Simulation summary

[r2SCAN+U] cesium iron tungsten oxide Cs3Fe2W9O30 in P1: bulk modulus = 102 GPa
[r2SCAN] Heusler AlCo2V: bulk modulus = 206 GPa
[r2SCAN+rVV10] Ba2HfP2S in P-3m1: bulk modulus = 68 GPa
[r2SCAN] thallium cadmium fluoride TlCdF3 in Pm-3m: bulk modulus = 70 GPa; vs measured: bulk modulus 60.93 GPa (perovskite (cubic), 298 K, adiabatic, Brillouin scattering)
[r2SCAN] Mg2TiPt3 in P4/mmm: bulk modulus = 150 GPa
[r2SCAN] Cr3FeH4O8 in Cm: bulk modulus = 168 GPa
[r2SCAN+rVV10] TaSiAs in P4/nmm: bulk modulus = 174 GPa
[r2SCAN+rVV10] Cs2Hg3S4 in Ibam: bulk modulus = 28 GPa
[PBE] ReB2-type B2W: bulk modulus = 311 GPa
[PBE] Hf3GeB5 in P-6m2: bulk modulus = 201 GPa
[PBE] Al3C3Hf2N in P6_3/mmc: bulk modulus = 193 GPa
[r2SCAN+rVV10] rubidium sodium copper oxide RbNaCu2O4 in Cmmm: bulk modulus = 45 GPa
[r2SCAN] copper rhodium sulfide CuRhS2 in P3m1: bulk modulus = 121 GPa
[r2SCAN+rVV10] nickel oxide NiO2 in Pnnm, spin-paired calculation: bulk modulus = 248 GPa
[r2SCAN+U] iron aluminum oxide FeAlO2 in R-3m: bulk modulus = 177 GPa
[r2SCAN+rVV10] strontium nickel fluoride SrNiF6 in R-3m: bulk modulus = 74 GPa
[r2SCAN] barium lead fluoride BaPbF6 in R-3m: bulk modulus = 54 GPa
[r2SCAN] BeBrNSr in Cmce: bulk modulus = 39 GPa
[r2SCAN] delta-P3N5 in C2/c: bulk modulus = 317 GPa; vs measured: P3N5 (Imm2): bulk modulus 116 GPa (powder, synchrotron XRD in a diamond anvil cell to 32.6 GPa)
[r2SCAN] lithium tin oxide Li2SnO3 in C2/c: bulk modulus = 112 GPa
[r2SCAN+rVV10] Eu3Be4Si2As2 in P-3m1: bulk modulus = 70 GPa
[r2SCAN] niobium vanadium carbide NbVC2 in I4_1/amd: bulk modulus = 287 GPa
[r2SCAN] HNaTe in P2_1/m: bulk modulus = 16 GPa
[r2SCAN] scandium aluminum boride ScAlB2 in R3m: bulk modulus = 139 GPa
[r2SCAN] gadolinium cobalt boride GdCo3B2 in P6/mmm: bulk modulus = 205 GPa
[r2SCAN+rVV10] Bi8B27O36F9 in P1: bulk modulus = 39 GPa
[r2SCAN] rock-salt AsLa in Fm-3m: bulk modulus = 70 GPa; vs measured: bulk modulus 92 GPa
[r2SCAN] sodium rhenium oxide NaReO3 in R-3c: bulk modulus = 161 GPa
[PBE] intermetallic LiRh in P-6m2: bulk modulus = 110 GPa
[PBE] K2NaAlF6 in Fm-3m: bulk modulus = 44 GPa
[r2SCAN] Ho2Se3SiTh2 in P4/mmm: bulk modulus = 94 GPa
[PBE] intermetallic ScNiGa in Pnma: bulk modulus = 109 GPa